DFT results

In2Tl3Cl2Br3 (Cm, No. 8) was studied in HSE06, where its theoretical E_gap equals 2.54 eV.
Within HSEsol, rhombohedral antimony telluride (+1.2% [11-20]/[0001] shear strain) is found to have a theoretical E_gap of 0.38 eV. Experimentally, unstrained Sb2Te3 (rhombohedral, R-3m) has a band gap of 0.3 eV.
InTlNa2Br4 (P2/m, No. 10) (ε = +3% along [100], all other strain components zero) was studied in HSE06, where its theoretical E_gap equals 3.37 eV.
Within TASK, K2PbSTe (P21/m) (+3.6% shear strain between [100] and [010]) is found to have a theoretical E_gap of 1.99 eV.
HfCrSi2C4 (P3m1) was studied in WC, where its theoretical E_gap equals 0.00 eV.
Within HSE06, B3N2P (Imm2, No. 44) is found to have a theoretical E_gap of 1.48 eV.
Within PBEsol, Ga4Ca5SrAs8 (C2, No. 5) is found to have a theoretical E_gap of 0.50 eV.
B2 cesium hydride was studied in HSE06, where its theoretical E_gap equals 3.58 eV. In experiments on CsH (Fm-3m), the band gap is 4.4 eV (at zero pressure).
Pd3NiNb4Hf4 (I4mm, No. 107) was studied in HSE06, where its theoretical E_gap equals 0.00 eV.
GaIn2N3 (P-3m1, No. 164) (20 GPa) was studied in r2SCAN, where its theoretical E_gap equals 1.49 eV.
Within PBEsol, FrAgHgS2 (I-4m2) is found to have a theoretical E_gap of 0.25 eV.
Sn2Cu3S2 (R-3m, No. 166) (at the lattice parameters of Pd3Sn2S2) was studied in r²SCAN+D3(BJ), where its theoretical E_gap equals 0.00 eV.
Within HISS, WNbSi (Pnma, No. 62) (at the lattice parameters of HfWSi) is found to have a theoretical E_gap of 0.00 eV.
Within r2SCAN, ZnCuAuRh (Pmmm, No. 47) is found to have a theoretical E_gap of 0.00 eV.
tin monosulfide (Cmc21, No. 36) (under biaxial strain of -3% in the (001) plane) was studied in LDA (VWN), where its theoretical E_gap equals 0.84 eV. In experiments on unstrained SnS (Pnma), the band gap is 1.06 eV (single crystal, XPS and inverse photoemission).
Within LDA, iron diboride (Pnma, No. 62) is found to have a theoretical E_gap of 0.43 eV.
Mg2BaSb2 (I4/mmm, No. 139) was studied in HSE06, where its theoretical E_gap equals 0.91 eV.
Within r²SCAN+D3(BJ), CaHOF (Pmn21, No. 31) is found to have a theoretical E_gap of 5.81 eV.
Within optB86b-vdW, FeB-type titanium monosilicide (Pnma, No. 62) is found to have a theoretical E_gap of 0.00 eV. When it is measured, the band gap is 0 eV (metallic, no gap).
Within vdW-DF-cx, In2SnSb (R3m) is found to have a theoretical E_gap of 0.00 eV.
Sn3GeO4 (Pm, No. 6) was studied in rev-vdW-DF2, where its theoretical E_gap equals 1.45 eV.
Within HSE06, Pd2HfMg (Fm-3m, No. 225) (under biaxial strain of +3% in the (111) plane) is found to have a theoretical E_gap of 0.00 eV.
Within r2SCAN, FeCa2O3 (Immm, No. 71) (at the lattice parameters of Sr2FeO3) is found to have a theoretical E_gap of 0.55 eV.
HgTlCl (P4/nmm) was studied in PBEsol, where its theoretical E_gap equals 0.00 eV.
Cu2Sc2Ba3O5S2 (I4/mmm, No. 139) was studied in vdW-DF-C09, where its theoretical E_gap equals 1.89 eV. Measurements on it find a band gap of 3.27 eV (powder, diffuse reflectance).
Sc2B (R-3m, No. 166) (at the lattice parameters of Y2B) was studied in PBEsol, where its theoretical E_gap equals 0.00 eV.
Within MS2, chromium dinitride (P-6m2, No. 187) is found to have a theoretical E_gap of 0.33 eV.
Within r2SCAN, GeSi7 (Cm, No. 8) is found to have a theoretical E_gap of 0.75 eV.
Within AM05, LaIr (C2/m) is found to have a theoretical E_gap of 0.00 eV.
Within r²SCAN+D3(BJ), NbSn2PtSe8 (P2/m) is found to have a theoretical E_gap of 0.00 eV.
Li2Ti (P6/mmm, No. 191) (at the lattice parameters of TiAg2) was studied in PBEsol, where its theoretical E_gap equals 0.00 eV.
Within HSE12s, PdRhLa2 (P4/mmm, No. 123) is found to have a theoretical E_gap of 0.00 eV.